At the QSGW level, monoclinic O2Zr shows a computed band gap of 6.67 eV. In the lab, it shows a band gap of 5.5 eV. At the r²SCAN level, CaGeNaPt2 (space group Cc) shows a net moment of 0.00 μB/atom. At the r²SCAN level, a (0001)-oriented C2GaInV4 surface (space group P-6m2) (alternative slab cut) shows a surface energy of 1.86 J/m2. At the an optimally tuned hybrid (PBE-based, with a spin-orbit correction) level, CaNb2O6 (space group Pbcn) shows a computed excess of the least direct gap over the band gap, by the optimally tuned hybrid of 0.07 eV. According to r²SCAN, Al15GaIr24La8 (space group Cmm2) has an energy of formation of -0.92 eV/atom. According to evGW0 from r2SCAN, Ba3Sn2 (space group P43212) has a least direct gap by evGW0 of 0.94 eV. At the r²SCAN level, CdZn4O5 (space group Cmc21) shows an energy of formation of -1.54 eV/atom. At the r2SCAN+rVV10 level, a (10-11)-oriented NiTi3Zn2 surface (space group P-3m1) shows a surface energy of 2.18 J/m2. At the r²SCAN level, B4HfY (space group Pmmm) shows a surface energy of the lowest termination of the easiest face of 1.62 J/m² and a work function of the lowest termination of the easiest face of 3.12 eV. At the r²SCAN level, the (310) surface of Dy3U2Ru4 (space group C2/m) shows a work function of 3.33 eV. At the r²SCAN level, Al2Ca3Ge2 (space group Immm) shows an energy of the cheapest swap of two unlike atoms of 0.71 eV. At the r²SCAN level, the (0001) surface of Ba2Ca2Al15 (space group R-3m) shows a surface energy of 0.54 J/m2.